* MnFe3Si4 [R3]: r2SCAN density 6.25 g/cm³, energy above competing phases 24 meV/atom, cohesive energy 4.77 eV/atom, states at Fermi level 0.53 per eV per atom
* orthorhombic intermetallic Ba$_3$Ir$_2$Ga$_3$ [Cmcm]: r2SCAN density 7.72 g/cm³, energy above competing phases 39 meV/atom, cohesive energy 4.12 eV/atom, states at Fermi level 0.58 per eV per atom
* tetragonal La$_2$Bi$_4$O$_8$Te [P4/mmm]: HSE06 with spin-orbit coupling excess of the least direct gap over the band gap by HSE06 with spin-orbit coupling 0.90 eV, narrowing of HSE06's band gap by spin-orbit coupling 0.37 eV
* orthorhombic RbCu$_2$TaSe$_4$ (rubidium copper tantalum selenide) [Ama2]: r2SCAN+rVV10 volume 26 Å³ per atom [observed: volume = 26.66 Å³/atom (diffraction)]
* cubic Sc$_3$InO$_6$ (scandium indium oxide) [Ia$\bar{3}$]: r2SCAN net moment 0.0 μB per atom
* orthorhombic iron diboride (FeB$_2$) [Pmmn], (1 1 0)-oriented surface, slab: large: r2SCAN adsorption energy of H by r2SCAN -0.88 eV
* Ce2MgZr5N10 [Cm]: r2SCAN energy of formation -1.7 eV per atom
* rock-salt MgS [Fm-3m], put: donor, on: cation, density: saturated, kelvin: 300, level: hse06-edges: py-sc-fermi, on r2SCAN's energies with HSE06's band edges (remark: or more) log10 of the dissolved donor atoms per cm³ 21.2
* orthorhombic Lu$_2$OF$_4$ [Pmc2$_1$], site: Lu1: PBEsol ΔSCF, scaled to measurement estimated energy of Ce³⁺'s lowest 4f-5d absorption 4.02 eV
* rhombohedral Sc$_9$Zr$_{10}$N$_{20}$ (scandium zirconium nitride) [R$\bar{3}$m]: r2SCAN net moment 0.0 μB per atom
* Cs2NaAs [P63/mmc], (0001) surface: r2SCAN+rVV10 ionization potential 1.7 eV
* Cu2MgSiS4 [I-42m]: r2SCAN+rVV10 energy of formation -0.8 eV per atom